DFT results

formula	space group	case	theory	remark	result
monoclinic Ga<sub>2</sub>Te<sub>3</sub>	Cc	-	DFT-HSE06	-	calculated lowest direct bandgap 1.58 eV
orthorhombic Mn<sub>11</sub>Pb<sub>8</sub> (100)	Pnma	-	DFT-r2SCAN	on the Mn side of (100), next to Mn	r2SCAN E<sub>act</sub> for surface dissociation of H<sub>2</sub> (gas-phase initial state) 0.165 eV; dissociative chemisorption energy of H<sub>2</sub> with fragments on neighbouring sites at the r²SCAN level -0.77 eV
rhombohedral CuI<sub>12</sub>Y<sub>7</sub>	R-3	-	DFT-HSE06	-	calculated band gap E<sub>g</sub> 0.00 eV
rhombohedral In<sub>2</sub>NTi<sub>2</sub>	R-3m	point defect H<sub>i</sub>	DFT-r2SCAN	-	E<sub>bind</sub> (single H interstitial) -0.09 eV; relaxation volume Ω<sub>rel</sub> of an interstitial hydrogen atom -2.5 Å^3; ΔM<sub>tot</sub> of the cell on adding one H atom 0.00 Bohr magnetons
triclinic ordered Sb<sub>2</sub>Se<sub>2.25</sub>S<sub>0.75</sub> (001)	P-1	-	HSE06, as a correction to r²SCAN+rVV10	-	IP (HSE06, most stable facet) 5.35 eV; E<sub>vac</sub> − E<sub>C</sub> (HSE06) 3.90 eV
kesterite Ag<sub>2</sub>Se<sub>4</sub>SiZn	-	-	DFT-r2SCAN	-	calculated band gap E<sub>g</sub> 1.40 eV
orthorhombic CaIn<sub>2</sub>Ir	Cmcm	-	DFT-r2SCAN	-	density 8.57 g cm⁻³; energy relative to competing phases -38 meV atom⁻¹; cohesive energy 4.06 eV atom⁻¹; density of states at the Fermi energy 0.49 per eV per atom
triclinic F<sub>4</sub>LiOV	P-1	-	DFT-r2SCAN	-	density 3.05 g cm⁻³; energy relative to competing phases 81 meV atom⁻¹; cohesive energy 4.71 eV atom⁻¹
ε-NNb (10-12)	-	-	DFT-r2SCAN	-	E<sub>surf</sub> 1.75 J/m2
tetragonal Cs<sub>3</sub>Hg<sub>7</sub>Pd<sub>2</sub>	I4/mmm	-	DFT-r2SCAN	-	formation energy -0.30 eV atom⁻¹
orthorhombic GaGe<sub>2</sub>Y<sub>2</sub> (121)	Immm	-	DFT-r2SCAN	-	work function φ 3.41 eV
C49-Si<sub>2</sub>Ti (151)	-	-	r²SCAN+rVV10	-	E<sub>surf</sub> 1.98 J/m2
rhombohedral Cu<sub>3</sub>SSe<sub>3</sub>Ta	R3m	-	DFT-r2SCAN	-	bulk elastic modulus 39 GPa
hexagonal Ga<sub>2</sub>Ho (10-11)	P6/mmm	-	DFT-r2SCAN	-	E<sub>surf</sub> 1.14 J/m2
trigonal F<sub>4</sub>La<sub>2</sub>S	P-3m1	-	PBEsol ΔSCF, scaled to measurement	-	estimated energy of the first Ce³⁺ 4f–5d absorption band 3.55 eV
hexagonal Al<sub>3</sub>CHf<sub>5</sub>	P6<sub>3</sub>/mcm	-	DFT-r2SCAN	-	bulk elastic modulus 125 GPa